First-principles data

## trigonal Pd$_{3}$AgCuIn [#156]
PBE results
calculated energy band gap: 0.00 eV

## orthorhombic NbRuO$_{4}$ [#65], -1% (010) biaxial strain
r2SCAN results
remark: doubtful: the average over energy may be far from the value at the Fermi level itself, and can even change the other way
density of electronic states g(E) within roughly 0.2 eV on either side of the Fermi level: 0.588 states/eV per atom

## cubic Li$_{2}$InBi [#225], external pressure of 2 GPa
PBEsol results
calculated energy band gap: 0.00 eV

## orthorhombic MgAl$_{2}$HfO$_{6}$ [#51], Pmma chemical order, 33% hetero-pairs
PBEsol results
remark: doubtful: it includes the strain energy of another functional's geometry
ΔE$_{f}$: -3.11 eV atom⁻¹

## trigonal GeSi$_{5}$ [#156]
PBE results
a: 3.898 Å
c-axis length: 19.06 Å
ρ$_{calc}$: 2.821 g cm⁻³
mean NN distance: 2.373 Å
minimum distance from Ge to its nearest neighbors: 2.399 Å
first-shell Ge bond distance (max.): 2.423 Å

## hexagonal Mg$_{5}$Co$_{9}$P$_{7}$ [#174], uniaxial strain ε = +1% along [0001]
PET-OMat-S (machine-learned potential) results
average volume per atom: 12.6 Å^3/atom

## hexagonal ordered Ge$_{0.75}$Sn$_{0.25}$ [#187]
PET-OMat-S (machine-learned potential) results
remark: without LO-TO splitting
highest optical phonon frequency at Γ: 257 cm⁻¹

## cubic vanadium carbide
PBEsol results
remark: without LO-TO splitting
highest optical phonon frequency at Γ: 569 cm⁻¹

## CoPt3Ge2Si2 [Pm]
MACE-MPA-0 (machine-learned potential) results
average volume per atom: 15.1 Å^3/atom

## orthorhombic Sr$_{2}$SnTiO$_{6}$ [#25]
PBEsol results
average volume per atom: 12.6 Å^3/atom

## monoclinic Ge$_{3}$C [#11]
PET-OMAD-S (machine-learned potential) results
average volume per atom: 17.2 Å^3/atom

## trigonal InGa$_{2}$P$_{3}$ [#156], external pressure of 1.5 GPa
PBEsol results
a: 3.919 Å
c-axis length: 9.653 Å
ρ$_{calc}$: 4.489 g cm⁻³
mean NN distance: 2.366 Å
average distance from the P site to its 4 nearest neighbors: 2.406 Å

## monoclinic LiPd$_{2}$FeO$_{4}$ [#12], +3% biaxial strain in (010), no Poisson relaxation
PBE results
net spin moment: 0.29 μ_B/atom

## cubic ordered In$_{0.75}$Ga$_{0.25}$P [#215], +2.4% (111) biaxial strain
PBE results
calculated smallest valence-to-conduction band gap at the same k-point: 0.306 eV
experiment: In0.75Ga0.25P (P63mc): band gap 1.6 eV (nanostructure, 10 K, photoluminescence assigned to band-to-band emission)

## orthorhombic HfWTi$_{2}$O$_{8}$ [#35]
PET-OMat-S (machine-learned potential) results
remark: without LO-TO splitting
highest optical phonon frequency at Γ: 749 cm⁻¹

## rhombohedral LiCu$_{3}$O$_{2}$ [#166]
PBEsol results
remark: doubtful
ε$_{s}$: 15.8

## α-tin monosulfide [#62]
HSEsol results
calculated energy band gap: 1.44 eV
experiment: band gap 1.16 eV (orthorhombic (GeS-type, Pnma), single crystal, 20 K, x-polarised optical absorption)

## rhombohedral HgSnCO [#160]
PBE+D3 results
wavenumber of the lowest-lying optical phonon at the Brillouin zone centre (negative if imaginary): 36.16 cm⁻¹

## orthorhombic FeNiB [#38], uniaxial strain ε = +1.5% along [001]
PBE results
first-shell Fe bond distance (max.): 2.703 Å
mean ε$_{trans}$: -0.424 %

## monoclinic Ba$_{2}$Mn$_{3}$O$_{5}$ [#12]
r2SCAN results
calculated lowest unoccupied minus highest occupied band energy on the Brillouin-zone sampling grid (can exceed the band gap, 0 if smaller than 0.1 eV): 0.51 eV

## tetragonal SmAuSi [#129]
MACE-MPA-0 (machine-learned potential) results
bulk modulus B$_{0}$: 84 GPa

## cassiterite (tin dioxide)
rigid-ion Morse (force field) results
elastic constant C$_{44}$: 125.4 GPa
Poisson's ratio from the Hill-averaged bulk and shear moduli: 0.269
experiment: C44 103 GPa (single crystal, ultrasonic pulse superposition), Poisson's ratio 0.294 (rutile, 298 K, Hill average from single-crystal constants, ultrasonic pulse)

## trigonal Mg$_{4}$GeHfO$_{8}$ [#156]
SevenNet-0 (machine-learned potential) results
elastic constant C$_{44}$: 13.91 GPa

## Ti2Nb2CN3 [Pmmm]
LDA results
remark: doubtful: the k-mesh, or the interpolation on it, may be too coarse
density of electronic states g(E) within roughly 0.2 eV on either side of the Fermi level: 0.400 states/eV per atom